[AM05] cubic MgO2, -1% isotropic strain within the (001) plane: computed band gap = 3.78 eV [observed: MgO2 (Pa-3): optical gap 4.41 eV (nanostructure, UV-Vis absorption)]